## tetragonal PbTiO3 in P4mm, +3% biaxial strain in the (100) plane, other dimensions held
DFT (LDA) results
energy relative to the unstrained cell: 18.62 meV/atom
mean in-plane stress, positive in tension: 7.392 GPa

## Pb4SnSe5 in R-3m
DFT-r2SCAN results
remark: without LO-TO splitting
top optical phonon: 154 cm⁻¹
observed: Pb0.8Sn0.2Se (alloy, Fm-3m): highest zone-centre phonon = 49 cm⁻¹ (film, 300 K, infrared reflectance)

## tetragonal GeTi3Zn2 in No. 123
DFT-r2SCAN results
density of states within about 0.2 eV of the Fermi level: 0.652 states/eV per atom
spin polarisation near the Fermi level: 4.04 %
largest spin moment on one atom: 0.914 μB
Drude plasma energy (mean over directions): 4.154 eV
Drude plasma energy (in the basal plane): 4.736 eV
Drude plasma energy (along c): 2.630 eV

## orthorhombic BaGe2RhSi in No. 42
DFT-r2SCAN results
volume: 21 Å³ per atom

## cubic ORb6Te2 in No. 225
DFT (LDA) results
mean electron mass: 0.25 electron masses

## L12 Ir3Ti, P = 10 GPa
DFT-r2SCAN results
density of states within about 0.2 eV of the Fermi level: 0.616 states/eV per atom
mean Fermi velocity: 5.126 10⁵ m/s

## monoclinic NaO3Zr in No. 12
DFT (LDA) results
energy of formation: -2.9 eV per atom

## tetragonal AgF4Na in No. 140
MS0 results
energy of formation: -1.8 eV per atom

## monoclinic O12Se3Te in No. 3
DFT-r2SCAN results
mean electron mass: 0.44 electron masses

## tetragonal InNi6Ti in No. 123
DFT-PBEsol results
bulk modulus: 196 GPa

## YLuSi2O7 in C2
MACE-MPA-0 (machine-learned potential) results
volume: 13 Å³ per atom

## orthorhombic O4PRb2Tl in No. 44
PBEsol0 results
theoretical band gap: 5.7 eV

## orthorhombic C4Ti2VW in No. 25
DFT-PBEsol results
energy of formation: -0.2 eV per atom

## hexagonal LaPt3Zn2 in No. 191
BEEF-vdW results
energy of formation: -0.8 eV per atom

## tetragonal Cu2SrTe2 in No. 139
BLYP results
remark: doubtful
mean electronic relative permittivity: 11.42
long-wavelength refractive index (mean over directions): 3.380

## cubic Pt3Rh in No. 221
DFT-PBEsol results
density of states within about 0.2 eV of the Fermi level: 1.794 states/eV per atom